{"compound": "tetragonal zircon bismuth orthovanadate", "method": "r2SCAN meta-GGA", "G_Hill [GPa]": 37.67, "polycrystalline Young's modulus (Hill) [GPa]": 102.7, "second-order elastic constant C11 [GPa]": 208.8, "second-order elastic constant C12 [GPa]": 46.97, "second-order elastic constant C13 [GPa]": 90.94, "second-order elastic constant C33 [GPa]": 286.8}
{"compound": "Ca2V2O7", "space_group": "C2/m", "method": "GGA-PBEsol", "G_Hill [GPa]": 30.38, "polycrystalline Young's modulus (Hill) [GPa]": 80.60, "Poisson's ratio (Voigt–Reuss–Hill average)": 0.326, "polycrystalline P-wave velocity [km s⁻¹]": 6.215, "polycrystalline transverse sound velocity [km s⁻¹]": 3.156}
{"compound": "MgCa2NAs", "space_group": "P4/mmm", "method": "SevenNet-0 (machine-learned potential)", "G_Hill [GPa]": 39.93, "polycrystalline Young's modulus (Hill) [GPa]": 101.0, "second-order elastic constant C11 [GPa]": 119.1, "second-order elastic constant C12 [GPa]": 37.05, "second-order elastic constant C13 [GPa]": 46.42, "second-order elastic constant C33 [GPa]": 154.2}
{"compound": "orthorhombic tin(II) sulfide", "space_group": "Pnma", "system": "at 3 gigapascals", "method": "r2SCAN meta-GGA", "G_Hill [GPa]": 26.31, "polycrystalline Young's modulus (Hill) [GPa]": 66.23, "Poisson's ratio (Voigt–Reuss–Hill average)": 0.259, "polycrystalline P-wave velocity [km s⁻¹]": 3.885, "polycrystalline transverse sound velocity [km s⁻¹]": 2.216, "observed": "SnS (Pnma) at ambient pressure: shear modulus 23.11 GPa (polycrystal, 97% dense, ultrasonic speeds), Young's modulus 39.6 GPa (ultrasonic pulse echo), Poisson's ratio 0.251 (polycrystal, 97% dense, ultrasonic longitudinal and transverse speeds), longitudinal speed of sound 3715 m/s (ultrasonic pulse echo), transverse speed of sound 1701 m/s (ultrasonic pulse echo)"}
{"compound": "Pb3ZnSTe3", "space_group": "R3m", "method": "PET-OMAD-S (machine-learned potential)", "G_Hill [GPa]": 13.05, "polycrystalline Young's modulus (Hill) [GPa]": 35.83, "second-order elastic constant C11 [GPa]": 57.33, "second-order elastic constant C12 [GPa]": 42.53, "second-order elastic constant C13 [GPa]": 38.07, "second-order elastic constant C33 [GPa]": 70.62}
{"compound": "In2GaAl2N5", "space_group": "I-4m2", "method": "SevenNet-l3i5 (machine-learned potential)", "G_Hill [GPa]": 75.32, "polycrystalline Young's modulus (Hill) [GPa]": 194.7, "second-order elastic constant C11 [GPa]": 289.7, "second-order elastic constant C12 [GPa]": 54.08, "second-order elastic constant C13 [GPa]": 128.6, "second-order elastic constant C33 [GPa]": 205.8}
{"compound": "AlSiTe3", "space_group": "C2/m", "method": "rVV10", "G_Hill [GPa]": 15.46, "polycrystalline Young's modulus (Hill) [GPa]": 39.42, "Poisson's ratio (Voigt–Reuss–Hill average)": 0.275}
{"compound": "Al3CuLa2", "space_group": "Cm", "method": "MACE-MPA-0 (machine-learned potential)", "G_Hill [GPa]": 28.41, "polycrystalline Young's modulus (Hill) [GPa]": 72.24, "Poisson's ratio (Voigt–Reuss–Hill average)": 0.272, "polycrystalline P-wave velocity [km s⁻¹]": 4.200, "polycrystalline transverse sound velocity [km s⁻¹]": 2.352, "θ_D from elastic constants [K]": 275.0}
{"compound": "CaLa2YRu", "space_group": "P4/mmm", "method": "MACE-MPA-0 (machine-learned potential)", "G_Hill [GPa]": 19.28, "polycrystalline Young's modulus (Hill) [GPa]": 50.79, "second-order elastic constant C11 [GPa]": 79.22, "second-order elastic constant C12 [GPa]": 30.45, "second-order elastic constant C13 [GPa]": 29.13, "second-order elastic constant C33 [GPa]": 81.18}
{"compound": "CuCaSiGe2", "space_group": "I4mm", "method": "PET-OMat-S (machine-learned potential)", "G_Hill [GPa]": 19.82, "polycrystalline Young's modulus (Hill) [GPa]": 54.37, "second-order elastic constant C11 [GPa]": 82.69, "second-order elastic constant C12 [GPa]": 74.20, "second-order elastic constant C13 [GPa]": 52.76, "second-order elastic constant C33 [GPa]": 110.6}
{"compound": "TaNbCN", "space_group": "Pmn21", "method": "MACE-MPA-0 (machine-learned potential)", "G_Hill [GPa]": 153.6, "polycrystalline Young's modulus (Hill) [GPa]": 396.1, "Poisson's ratio (Voigt–Reuss–Hill average)": 0.289, "polycrystalline P-wave velocity [km s⁻¹]": 6.765, "polycrystalline transverse sound velocity [km s⁻¹]": 3.685, "θ_D from elastic constants [K]": 550.2}
{"compound": "CdO", "space_group": "P42/mnm", "method": "PET-OMAD-S (machine-learned potential)", "G_Hill [GPa]": 15.42, "polycrystalline Young's modulus (Hill) [GPa]": 43.81, "second-order elastic constant C11 [GPa]": 94.98, "second-order elastic constant C12 [GPa]": 75.90, "second-order elastic constant C13 [GPa]": 96.86, "second-order elastic constant C33 [GPa]": 168.2}
{"compound": "CaAlSi", "space_group": "P4/nmm", "method": "PET-OMat-S (machine-learned potential)", "G_Hill [GPa]": 25.86, "polycrystalline Young's modulus (Hill) [GPa]": 65.59, "second-order elastic constant C11 [GPa]": 70.77, "second-order elastic constant C12 [GPa]": 30.80, "second-order elastic constant C13 [GPa]": 35.73, "second-order elastic constant C33 [GPa]": 79.67}
{"compound": "ordered Rb0.5K0.5AuSe", "space_group": "P-3m1", "method": "optPBE-vdW", "G_Hill [GPa]": 13.34, "polycrystalline Young's modulus (Hill) [GPa]": 35.22, "second-order elastic constant C11 [GPa]": 72.99, "second-order elastic constant C12 [GPa]": 51.76, "second-order elastic constant C13 [GPa]": 12.80, "second-order elastic constant C33 [GPa]": 35.02}
{"compound": "CaScCu2Al2", "space_group": "P-3m1", "method": "SevenNet-0 (machine-learned potential)", "G_Hill [GPa]": 24.63, "polycrystalline Young's modulus (Hill) [GPa]": 65.05, "second-order elastic constant C11 [GPa]": 122.3, "second-order elastic constant C12 [GPa]": 65.17, "second-order elastic constant C13 [GPa]": 33.38, "second-order elastic constant C33 [GPa]": 70.79}
{"compound": "MgPdAgIn", "space_group": "F-43m", "method": "MACE-MPA-0 (machine-learned potential)", "G_Hill [GPa]": 23.56, "polycrystalline Young's modulus (Hill) [GPa]": 64.65, "second-order elastic constant C11 [GPa]": 94.99, "second-order elastic constant C12 [GPa]": 78.94, "second-order elastic constant C44 [GPa]": 46.59, "Poisson's ratio (Voigt–Reuss–Hill average)": 0.372}